First-principles data

Calculations on Hf₂Nb₃MoC₄ (P3m1, No. 156) with DFT (PBEsol) yield a mass per unit volume of 9.674 g/cc, a mean distance to the closest neighbouring atom of 2.168 Å, a lattice constant a of 3.152 Å, a lattice parameter c of 15.56 Å and an average first-shell bond length around the Hf site of 2.267 Å.
With PBEsol+DMFT, we obtain for FePd6Pt (P4/mmm) a largest local d moment surviving at long times in the paramagnet of 3.051 Bohr magnetons and a maximum instantaneous local moment of a d shell of 3.159 Bohr magnetons.
With DFT (PBEsol), we obtain for Cd₃MnS₂Se₂ (R3̄m, No. 166) a cell volume per atom of 20.2 Å³ per atom.
Calculations on Ta₅WMo₆ (Immm, No. 71) with rev-vdW-DF2 yield a density of electronic states g(E) within roughly 0.4 eV on either side of the Fermi level of 0.618 states/eV per atom.
Calculations on rock-salt HgSe (Fm-3m) with DFT-LDA yield a cell volume per atom of 22.3 Å³ per atom. When HgSe (F-43m) is measured, the volume is 27.98 Å³/atom (diffraction).
Calculations on MgPbSnTe3 (P3m1) (-1.5% uniaxial strain along [0001]) with r2SCANh yield a calculated minimum direct band gap of 1.049 eV.
With rev-vdW-DF2, we obtain for RhNi₃Al₄ (P4/mmm, No. 123) an E_form of -0.75 eV atom⁻¹.
Calculations on HgPtF₆ (R3̄, No. 148) with DFT (PBEsol) (remark: doubtful) yield an optical reflectance for 589 nm light of 14.44 %, an index of refraction at 589 nm of 2.222, a 589 nm extinction coefficient of 0.084, an index of refraction at 193 nm of 1.529 and a 193 nm extinction coefficient of 1.339.
With DFT (PBEsol), we obtain for Mn₄N (Pm3̄m, No. 221) (-1.6% uniaxial strain along [111]) (remark: doubtful) a cell volume per atom of 10.0 Å³ per atom. Experimentally, unstrained Mn4N (Pm-3m) has a volume of 11.57 Å³/atom (diffraction).
Calculations on Sc2Te3 (Fddd) (at 1 GPa) with HSE06 hybrid DFT yield a cell volume per atom of 29.4 Å³ per atom. Measurements on Sc2Te3 (Fddd) at ambient pressure find a volume of 29.41 Å³/atom (298 K, diffraction).
With r2SCAN meta-GGA, we obtain for Pb2S3 (P21/c) a cell volume per atom of 25.9 Å³ per atom.
Calculations on SiCl₄ (C2/c, No. 15) with rev-vdW-DF2 yield an electron effective mass m* of 0.67 m0.
Calculations on LiCuPb₂Cl₆ (R3, No. 146) with r2SCAN meta-GGA (remark: doubtful: it includes the strain energy of another functional's geometry) yield an E_form of -1.32 eV atom⁻¹.
With rVV10, we obtain for CBr₂Te₄ (Pna2₁, No. 33) an E_form of 0.10 eV atom⁻¹.
Calculations on C5H5BO4 (P21/c) (-1.2% biaxial strain in the (001) plane) with HSE06+D3(BJ) yield a calculated band gap Eg of 3.65 eV.
With DFT (PBEsol), we obtain for Zn₃HgSSe₃ (Pm, No. 6) a lowest zone-center optical phonon frequency (negative if imaginary) of 24.45 cm^-1, an onset of the high-absorption region (α ≥ 10/μm) of 2.303 eV, an optical reflectance for 589 nm light of 26.80 %, an index of refraction at 589 nm of 3.095, a 589 nm extinction coefficient of 0.379 and an index of refraction at 193 nm of 2.150.
With vdW-DF3-opt2, we obtain for Ti4InGaC2 (R-3m) a density of electronic states g(E) within roughly 0.2 eV on either side of the Fermi level of 0.360 states/eV per atom.
With HSE06 hybrid DFT, we obtain for BaS (P6₃/mmc, No. 194) a cell volume per atom of 32.3 Å³ per atom. Measurements on BaS (Fm-3m) find a volume of 32.58 Å³/atom (diffraction).
With r2SCAN meta-GGA, we obtain for Rb₃CrH₆ (Fm3̄m, No. 225) an electron effective mass m* of 0.62 m0.
With DFT (PBEsol), we obtain for Ru₇Al₂ (P3̄m1, No. 164) a net magnetization of 0.17 μB/atom.
With r2SCAN+D3(BJ), we obtain for Ga₂TeSe (P6̄m2, No. 187) an E_form of -0.52 eV atom⁻¹.
Calculations on Al₄SiO₄ (Cmc2₁, No. 36) with r2SCAN meta-GGA yield an E_form of -2.31 eV atom⁻¹.
With HLE16, we obtain for Tl₂FeSe₂ (Ibam, No. 72) (on the lattice of K2FeSe2) a net magnetization of 0.80 μB/atom.
Calculations on LuAu₃As₂ (C2/m, No. 12) (at 5 GPa) with DFT (PBEsol) yield a lattice constant a of 15.37 Å, a cell length b of 4.236 Å, a lattice parameter c of 7.172 Å, a mass per unit volume of 13.60 g/cc, a mean distance to the closest neighbouring atom of 2.575 Å and a shortest bond length from Lu to its first coordination sphere of 2.794 Å.